Compound & Space group & Case & Functional & Result & expt. \\
\hline
Pb3C2Ge & P3m1 & - & DFT-LDA & unit cell dimension a 3.675 angstrom; unit cell dimension c 22.09 angstrom; D$_{calc}$ 9.233 g cm⁻³; average nearest-neighbor distance ⟨d$_{NN}$⟩ 2.400 angstrom; minimum distance from Ge to its nearest neighbors 2.750 angstrom; maximum first-shell Ge–neighbour separation r$_{max}$ 3.340 angstrom & - \\
Pb2TiSnO6 & Pmm2 & +1% uniaxial strain along [100] & DFT (PBE) & unit cell dimension a 4.064 angstrom; lattice parameter b 7.985 angstrom; unit cell dimension c 4.261 angstrom; D$_{calc}$ 8.131 g cm⁻³; average nearest-neighbor distance ⟨d$_{NN}$⟩ 2.063 angstrom; minimum distance from Pb to its nearest neighbors 2.512 angstrom & - \\
monoclinic ZrTa$_3$WC$_5$ & #8 & (010)-plane biaxial strain: +0.75% & DFT (PBEsol) & unit cell dimension a 10.55 angstrom; lattice parameter b 3.136 angstrom; unit cell dimension c 7.795 angstrom; D$_{calc}$ 13.00 g cm⁻³; average nearest-neighbor distance ⟨d$_{NN}$⟩ 2.204 angstrom; minimum distance from C to its nearest neighbors 2.179 angstrom & - \\
KBiO2 & R-3m & at 15 GPa & DFT (PBE) & unit cell dimension a 3.471 angstrom; unit cell dimension c 17.73 angstrom; D$_{calc}$ 7.539 g cm⁻³; average nearest-neighbor distance ⟨d$_{NN}$⟩ 2.439 angstrom; minimum distance from O to its nearest neighbors 2.384 angstrom; maximum first-shell O–neighbour separation r$_{max}$ 2.384 angstrom & - \\
Cr3Al9Si & P63/mmc & - & DFT (PBE) & unit cell dimension a 7.511 angstrom; unit cell dimension c 7.822 angstrom & - \\
tetragonal Li$_2$FeCoP$_2$ & #115 & (001)-plane biaxial strain: -1% & DFT (PBE) & unit cell dimension a 3.637 angstrom; unit cell dimension c 5.871 angstrom; D$_{calc}$ 4.076 g cm⁻³; average nearest-neighbor distance ⟨d$_{NN}$⟩ 2.336 angstrom; minimum distance from Li to its nearest neighbors 2.599 angstrom; maximum first-shell Li–neighbour separation r$_{max}$ 2.721 angstrom & - \\
orthorhombic GaAl$_2$P$_2$As & #44 & - & DFT (PBEsol) & unit cell dimension a 3.915 angstrom; lattice parameter b 11.73 angstrom; unit cell dimension c 5.525 angstrom; D$_{calc}$ 3.410 g cm⁻³; average nearest-neighbor distance ⟨d$_{NN}$⟩ 2.377 angstrom; minimum distance from P to its nearest neighbors 2.363 angstrom & - \\
monoclinic PbS$_2$O$_5$ & #14 & (001)-plane biaxial strain: +1% & DFT (PBEsol) & unit cell dimension a 4.519 angstrom; lattice parameter b 9.354 angstrom; unit cell dimension c 11.94 angstrom; D$_{calc}$ 4.882 g cm⁻³; average nearest-neighbor distance ⟨d$_{NN}$⟩ 1.654 angstrom; minimum distance from Pb to its nearest neighbors 2.484 angstrom & - \\
orthorhombic ZnSiO$_3$ & #44 & (100)-plane biaxial strain: +1.2% & DFT (PBEsol) & unit cell dimension a 2.736 angstrom; lattice parameter b 10.99 angstrom; unit cell dimension c 5.938 angstrom; D$_{calc}$ 5.261 g cm⁻³; average nearest-neighbor distance ⟨d$_{NN}$⟩ 1.846 angstrom; minimum distance from O to its nearest neighbors 1.791 angstrom & unstrained ZnSiO3 (ilmenite, R-3): density = 5.253 g/cm³ (X-ray density, powder X-ray diffraction) \\
monoclinic CoNiCuSn & #11 & -0.75% axial strain in the [001] direction & DFT (PBE) & unit cell dimension a 4.733 angstrom; lattice parameter b 4.281 angstrom; unit cell dimension c 5.310 angstrom; D$_{calc}$ 9.260 g cm⁻³; average nearest-neighbor distance ⟨d$_{NN}$⟩ 2.567 angstrom; minimum distance from Ni to its nearest neighbors 2.546 angstrom & - \\
Ga2PAs & Cm & +1.2% biaxial strain in the (010) plane & DFT (PBEsol) & unit cell dimension a 13.34 angstrom; lattice parameter b 3.892 angstrom; unit cell dimension c 11.26 angstrom; D$_{calc}$ 4.642 g cm⁻³; average nearest-neighbor distance ⟨d$_{NN}$⟩ 2.375 angstrom; minimum distance from P to its nearest neighbors 2.350 angstrom & - \\
CsTi3VO9 & Pmn21 & - & PBE+U & unit cell dimension a 3.813 angstrom; lattice parameter b 6.425 angstrom; unit cell dimension c 14.98 angstrom & - \\
orthorhombic CoVSe$_4$ & #65 & - & DFT-LDA & unit cell dimension a 7.835 angstrom; lattice parameter b 8.004 angstrom; unit cell dimension c 3.463 angstrom; D$_{calc}$ 6.511 g cm⁻³; average nearest-neighbor distance ⟨d$_{NN}$⟩ 2.332 angstrom; minimum distance from Se to its nearest neighbors 2.306 angstrom & - \\
orthorhombic ZrGe$_2$ & #63 & - & DFT (PBEsol) & unit cell dimension a 3.792 angstrom; lattice parameter b 14.88 angstrom; unit cell dimension c 3.771 angstrom; D$_{calc}$ 7.385 g cm⁻³; average nearest-neighbor distance ⟨d$_{NN}$⟩ 2.675 angstrom; minimum distance from Zr to its nearest neighbors 2.754 angstrom & a = 3.789, b = 14.975, c = 3.761 Å (cell quoted from the structure determination in Acta Cryst. 10, on the paper's own axes) \\
monoclinic PtNiGeSi & #6 & -0.75% axial strain in the [010] direction & DFT (PBE) & unit cell dimension a 4.996 angstrom; lattice parameter b 3.376 angstrom; unit cell dimension c 6.749 angstrom; D$_{calc}$ 10.34 g cm⁻³; average nearest-neighbor distance ⟨d$_{NN}$⟩ 2.422 angstrom; minimum distance from Pt to its nearest neighbors 2.460 angstrom & - \\
orthorhombic Ba$_4$Ti$_3$O$_{10}$ & #64 & -2.4% axial strain in the [010] direction & DFT (PBEsol) & unit cell dimension a 5.648 angstrom; lattice parameter b 5.500 angstrom; unit cell dimension c 29.30 angstrom; D$_{calc}$ 6.223 g cm⁻³; average nearest-neighbor distance ⟨d$_{NN}$⟩ 2.146 angstrom; minimum distance from Ba to its nearest neighbors 2.731 angstrom & - \\
orthorhombic NbMo & #65 & at a pressure of 16 GPa & DFT (PBE) & unit cell dimension a 3.158 angstrom; lattice parameter b 4.485 angstrom; unit cell dimension c 4.441 angstrom; D$_{calc}$ 9.970 g cm⁻³; average nearest-neighbor distance ⟨d$_{NN}$⟩ 2.725 angstrom; minimum distance from Nb to its nearest neighbors 2.725 angstrom & - \\
SrSnO3 & Imma & - & DFT (PBE) & unit cell dimension a 5.792 angstrom; lattice parameter b 8.160 angstrom; unit cell dimension c 5.837 angstrom; D$_{calc}$ 6.123 g cm⁻³; average nearest-neighbor distance ⟨d$_{NN}$⟩ 2.173 angstrom & SrSnO3 (orthorhombic, Pnma): density = 6.56 g/cm³ (powder, X-ray density) \\
Ti7V & P-6m2 & - & DFT (PBEsol) & unit cell dimension a 2.872 angstrom; unit cell dimension c 18.19 angstrom; D$_{calc}$ 4.933 g cm⁻³; average nearest-neighbor distance ⟨d$_{NN}$⟩ 2.793 angstrom & - \\
hexagonal Ti$_3$AlC$_2$ & #194 & - & DFT (PBE) & unit cell dimension a 3.079 angstrom; unit cell dimension c 18.66 angstrom; D$_{calc}$ 4.218 g cm⁻³; average nearest-neighbor distance ⟨d$_{NN}$⟩ 2.235 angstrom & a = 3.07, c = 18.57 Å (MAX phase), density = 4.2 g/cm³ (312 MAX phase) \\
monoclinic SnPtS$_4$ & #10 & (001)-plane biaxial strain: -0.75% & PBE+D3(BJ) & unit cell dimension a 5.260 angstrom; lattice parameter b 3.601 angstrom; unit cell dimension c 6.271 angstrom; D$_{calc}$ 6.179 g cm⁻³; average nearest-neighbor distance ⟨d$_{NN}$⟩ 2.426 angstrom; minimum distance from Sn to its nearest neighbors 2.551 angstrom & - \\
trigonal YScN$_2$ & #156 & (0001)-plane biaxial strain: +2% & DFT (PBEsol) & unit cell dimension a 3.369 angstrom; unit cell dimension c 16.01 angstrom; D$_{calc}$ 5.125 g cm⁻³; average nearest-neighbor distance ⟨d$_{NN}$⟩ 2.345 angstrom; minimum distance from Sc to its nearest neighbors 2.313 angstrom; maximum first-shell Sc–neighbour separation r$_{max}$ 2.320 angstrom & - \\
Bi$_2$Te$_3$ & - & sheet & DFT (PBEsol) & unit cell dimension a 4.337 angstrom; average nearest-neighbor distance ⟨d$_{NN}$⟩ 3.076 angstrom; z$_{max}$ − z$_{min}$ of the atomic positions 7.505 angstrom & - \\
orthorhombic WTiSi$_2$ & #26 & - & r2SCAN meta-GGA & unit cell dimension a 3.906 angstrom; lattice parameter b 4.830 angstrom; unit cell dimension c 6.061 angstrom; D$_{calc}$ 8.360 g cm⁻³; average nearest-neighbor distance ⟨d$_{NN}$⟩ 2.481 angstrom & - \\